Calculated properties

Formula	Space group	Case	Method	Remark	Result	experiment
Se3W	P6/mmm	-	r2SCAN meta-GGA	-	density of states within about 0.4 eV of the Fermi level 0.658 states/eV per atom	-
Co3Fe	P4/mmm	-	r2SCAN meta-GGA	not the ground state	density of states within about 0.4 eV of the Fermi level 0.990 states/eV per atom; spin polarisation near the Fermi level -34.00 %; largest spin moment on one atom 2.949 μB	-
FeO4V	Immm	-	GGA-PBE	-	density of states within about 0.4 eV of the Fermi level 0.705 states/eV per atom; spin polarisation near the Fermi level 1.68 %; largest spin moment on one atom 1.615 μB	FeO4V (P-1): ordered moment = 4.51 μB (for Fe, the largest of three sites, along the ellipse's major axis, at 2 K, by neutron diffraction)
Ba2Cu3O8Y	P4/mmm	-3% biaxial strain in the (001) plane	r2SCAN meta-GGA	doubtful	density of states within about 0.4 eV of the Fermi level 0.398 states/eV per atom	-
C2HfTa	C2/m	-	GGA-PBEsol	doubtful	density of states within about 0.4 eV of the Fermi level 0.280 states/eV per atom	-
MoN2Zr	P3m1	-	DFT-LDA	-	density of states within about 0.4 eV of the Fermi level 0.398 states/eV per atom	-
Au2In6Sn	P-3m1	+2.4% biaxial strain in the (0001) plane, other dimensions held	GGA-PBEsol	doubtful	density of states within about 0.4 eV of the Fermi level 0.350 states/eV per atom; energy relative to the unstrained cell 10.76 meV/atom	-
Al2La3O9Ti	P4/mmm	+2% uniaxial strain along [110]	vdW-DF	-	density of states within about 0.4 eV of the Fermi level 0.210 states/eV per atom; spin polarisation near the Fermi level 35.54 %; largest spin moment on one atom 0.476 μB	-